Computed values

AsB₆ in Cmce, orthorhombic
functional: HSE06 hybrid DFT
theoretical minimum direct band gap: 3.85 eV
lab value: AsB6 (R-3m): smallest direct gap = 3.46 eV (film, room-temperature spectroscopic ellipsometry)

Be₂Cd₃O₅ in P4₂/mnm, tetragonal
functional: r2SCAN meta-GGA
theoretical minimum direct band gap: 1.81 eV

AsClTe in Pnma, orthorhombic
functional: HSE06 hybrid DFT
theoretical minimum direct band gap: 1.10 eV

BeCd₄Li₂Se₆ in I4̄, tetragonal
functional: HSEsol
theoretical minimum direct band gap: 1.35 eV
crystallographic density D_x: 5.23 g/cm³

MgO₈Si₂V₃ in R3̄m, rhombohedral
functional: r²SCAN+U
theoretical minimum direct band gap: 2.72 eV

AsRaRb in P6₃/mmc, hexagonal
functional: HSE06 hybrid DFT
theoretical minimum direct band gap: 0.90 eV

Lu₆O₄₂Rb₈SnSr₆Te₇ in R3̄, rhombohedral
functional: HSE06 hybrid DFT
theoretical minimum direct band gap: 3.72 eV

NiO₅Si₂ in P2/c, monoclinic
functional: r²SCAN+U
theoretical minimum direct band gap: 4.36 eV

GeSe₆Y₂Zr in Fdd2, orthorhombic
functional: HSE06+D3
theoretical minimum direct band gap: 1.79 eV
crystallographic density D_x: 5.32 g/cm³

H₆IrMgNa in P4/nmm, tetragonal
functional: HSE06 hybrid DFT
theoretical minimum direct band gap: 5.06 eV
bandgap calculated with spin–orbit coupling (SOC): 4.73 eV

GeIn₂PtS₅ in P1̄, triclinic
functional: r²SCAN+rVV10
theoretical minimum direct band gap: 1.33 eV

Cl₂OS in P2₁/c, monoclinic
functional: HSE06+D3
theoretical minimum direct band gap: 5.12 eV
crystallographic density D_x: 2.00 g/cm³
energy relative to competing phases: 7 meV/atom